First-principles data

The (11-20) surface of PdScSi [P-6m2, hexagonal] (8.4-Å-thick slab) was studied in HSE06, where its calculated energy gap equals 0.00 eV. Experiment gives bulk PdScSi (Pnma) a band gap of 0 eV (a metal, no gap).

The (010) surface of Pb5SSe2Te2 [C2/m, monoclinic] (8.8-Å-thick slab) was studied in optPBE-vdW, where its ionization potential equals 4.86 eV.

Within HSE06, Ge3Si4 [I-4m2, tetragonal] is found to have a calculated largest gap near EF of 1.028 eV and a calculated gap between the highest occupied and lowest unoccupied levels of 1.028 eV.

The (110) surface of GaPdY2 [Fm-3m, cubic] (9.9-Å-thick slab) was studied in LDA, where its work function Φ equals 3.56 eV.